Calculated properties

Formula	experiment	Theory	V/N [Å³ per atom]
MnP-type cobalt monophosphide	volume 11.66 Å³/atom (diffraction)	OFR2	11.2